Simulation summary

[DFT-r2SCAN] FePd4Ni4 [I4/mmm], +3% biaxial strain in the (110) plane: length of lattice vector a = 7.952 Å, c lattice constant = 3.742 Å, calculated density = 10.08 g/cc, mean NN distance = 2.553 Å, min. Ni–1NN distance = 2.480 Å, maximum distance from Ni to its first-shell neighbors = 2.736 Å
[DFT-r2SCAN] hexagonal Ru2B3 [P63/mmc]: length of lattice vector a = 2.909 Å, c lattice constant = 12.76 Å, calculated density = 8.328 g/cc, mean NN distance = 2.051 Å; vs measured: a = 2.905, c = 12.812 Å (diffraction), density = 8.32 g/cm³ (hexagonal, theoretical density)
[r²SCAN+rVV10] rhombohedral Ga3B4N4P3 [R3m], at p = 3 GPa: length of lattice vector a = 2.958 Å, c lattice constant = 60.83 Å, calculated density = 4.339 g/cc, mean NN distance = 1.803 Å, min. P–1NN distance = 1.853 Å, maximum distance from P to its first-shell neighbors = 1.955 Å
[DFT-r2SCAN] orthorhombic MgZn4Se4Te [Imm2], under biaxial strain of -3.6% in the (001) plane: length of lattice vector a = 3.964 Å, unit-cell parameter b = 3.965 Å, c lattice constant = 30.21 Å, calculated density = 5.101 g/cc, mean NN distance = 2.470 Å, min. Zn–1NN distance = 2.446 Å
[DFT-r2SCAN] tetragonal La2Ni4ZnGa3 [P-4m2]: length of lattice vector a = 4.227 Å, c lattice constant = 9.667 Å, calculated density = 7.568 g/cc, mean NN distance = 2.573 Å
[DFT-r2SCAN] H4MnO2Cl2 [C2/m], -1.5% uniaxial strain along [001] (remark: not the ground state): length of lattice vector a = 7.381 Å, unit-cell parameter b = 8.673 Å, c lattice constant = 3.628 Å, calculated density = 2.340 g/cc, mean NN distance = 1.379 Å, min. H–1NN distance = 0.976 Å; vs measured: H4MnO2Cl2 (C2/m): a = 7.406, b = 8.803, c = 3.688 Å (298 K, X-ray powder diffraction, on the paper's own axes); unstrained H4MnO2Cl2 (C2/m): density = 2.259 g/cm³ (298 K, X-ray diffraction)
[DFT-HSE06] monoclinic CsAgS3 [C2/c], under biaxial strain of -1% in the (001) plane: length of lattice vector a = 6.157 Å, unit-cell parameter b = 13.63 Å, c lattice constant = 7.784 Å, calculated density = 3.679 g/cc, mean NN distance = 2.428 Å, min. Ag–1NN distance = 2.369 Å
[DFT-r2SCAN] AlB2-type TiB2 [P6/mmm], +1.2% uniaxial strain along [11-20]: length of lattice vector a = 3.032 Å, c lattice constant = 3.214 Å, calculated density = 4.480 g/cc, mean NN distance = 1.955 Å, min. Ti–1NN distance = 2.372 Å, maximum distance from Ti to its first-shell neighbors = 2.385 Å; vs measured: unstrained TiB2 (hexagonal, P6/mmm): a = 3.028 Å, density = 4.52 g/cm³ (theoretical density)
[r²SCAN+D3(BJ)] monoclinic C20H8Cl4N2 [P21/c] (remark: doubtful: two programs disagree under rVV10): length of lattice vector a = 3.885 Å
[DFT-PBEsol] hexagonal ZrMn6AlIn3Sn2 [P-6m2], magnetic moments reversed on every other (0001) plane: length of lattice vector a = 5.284 Å, c lattice constant = 8.786 Å, calculated density = 8.049 g/cc, mean NN distance = 2.657 Å
[DFT-PBEsol] tetragonal BaLaMn2S5 [P4/mmm], at p = 2 GPa: length of lattice vector a = 4.637 Å, c lattice constant = 8.611 Å, calculated density = 4.899 g/cc, mean NN distance = 2.485 Å, min. S–1NN distance = 2.280 Å, maximum distance from S to its first-shell neighbors = 2.333 Å
[DFT-HSE06] Cs3KAg2P2 [Pm]: length of lattice vector a = 6.651 Å, unit-cell parameter b = 6.308 Å, c lattice constant = 6.796 Å, calculated density = 4.347 g/cc, mean NN distance = 3.026 Å, β angle of the conventional unit cell = 106.6 degrees
[DFT-PBEsol] FePtPdCu [I-4m2]: length of lattice vector a = 3.887 Å, c lattice constant = 7.021 Å, calculated density = 13.18 g/cc, mean NN distance = 2.619 Å
[DFT-r2SCAN] Zr2Si [I4/mcm], -0.75% uniaxial strain along [001]: length of lattice vector a = 6.644 Å, c lattice constant = 5.252 Å, calculated density = 6.031 g/cc, mean NN distance = 2.761 Å, min. Si–1NN distance = 2.626 Å, maximum distance from Si to its first-shell neighbors = 2.828 Å; vs measured: unstrained Zr2Si (CuAl2 type (C16), I4/mcm): a = 6.612, c = 5.294 Å (X-ray diffraction); unstrained Zr2Si (tetragonal, I4/mcm): density = 5.99 g/cm³ (theoretical density)
[HSE06+D3] tetragonal XeF2 [I4/mmm]: length of lattice vector a = 4.394 Å, c lattice constant = 7.153 Å, calculated density = 4.071 g/cc, mean NN distance = 1.995 Å; vs measured: a = 4.315, c = 6.99 Å (diffraction), density = 4.32 g/cm³ (tetragonal, single crystal, from unit cell, X-ray and neutron diffraction)
[DFT-r2SCAN] cubic perovskite LaTiO3: length of lattice vector a = 3.936 Å, calculated density = 6.394 g/cc, mean NN distance = 2.131 Å, min. O–1NN distance = 1.968 Å, maximum distance from O to its first-shell neighbors = 1.968 Å; vs measured: a = 3.92 Å (diffraction)
[DFT-PBEsol] tetragonal Ce2CuRuSi2 [P-4m2], under biaxial strain of +0.75% in the (001) plane: length of lattice vector a = 4.087 Å, c lattice constant = 6.691 Å, calculated density = 7.444 g/cc, mean NN distance = 2.639 Å, min. Si–1NN distance = 2.441 Å, maximum distance from Si to its first-shell neighbors = 2.441 Å
[DFT-PBEsol] rhombohedral Cd3ZnSe2Te2 [R3m]: length of lattice vector a = 4.372 Å, c lattice constant = 42.91 Å, calculated density = 5.720 g/cc, mean NN distance = 2.637 Å
[DFT-r2SCAN] rhombohedral NbW2Mo3Co7 [R3m], under biaxial strain of -2.4% in the (0001) plane: length of lattice vector a = 4.649 Å, c lattice constant = 26.30 Å, calculated density = 11.75 g/cc, mean NN distance = 2.468 Å, min. Mo–1NN distance = 2.684 Å, maximum distance from Mo to its first-shell neighbors = 3.008 Å
[DFT-PBEsol] ZrSn3Se8, free-standing 2D crystal: length of lattice vector a = 3.766 Å, unit-cell parameter b = 13.24 Å, mean NN distance = 2.693 Å, thickness t measured between outermost atomic centres = 3.240 Å
[DFT-r2SCAN] monoclinic NiWSe4 [P2/c], +1.5% [100] uniaxial strain: length of lattice vector a = 5.513 Å, unit-cell parameter b = 6.954 Å, c lattice constant = 6.043 Å, calculated density = 8.007 g/cc, mean NN distance = 2.422 Å, min. Ni–1NN distance = 2.404 Å
[r²SCAN+D3(BJ)] triclinic Te2O3F2 [P-1], +3.6% [100] uniaxial strain: length of lattice vector a = 5.251 Å, unit-cell parameter b = 6.125 Å, c lattice constant = 6.821 Å, calculated density = 5.626 g/cc, mean NN distance = 1.919 Å, min. Te–1NN distance = 1.887 Å; vs measured: Te2O3F2 (P-1): a = 5.153, b = 6.257, c = 6.888 Å (single crystal, single-crystal X-ray diffraction, on the paper's own axes)
[r²SCAN+rVV10] TaNiTe5 [Cmcm]: length of lattice vector a = 3.684 Å, unit-cell parameter b = 13.45 Å, c lattice constant = 15.09 Å, calculated density = 7.798 g/cc, mean NN distance = 2.637 Å; vs measured: a = 3.657, b = 13.125, c = 15.119 Å (single crystal, powder and single-crystal X-ray diffraction, on the paper's own axes)
[DFT-PBEsol] monoclinic AuAg4CuSn4 [Pm], at p = 4 GPa: length of lattice vector a = 5.814 Å, unit-cell parameter b = 4.562 Å, c lattice constant = 7.507 Å, calculated density = 9.797 g/cc, mean NN distance = 2.727 Å, min. Sn–1NN distance = 2.642 Å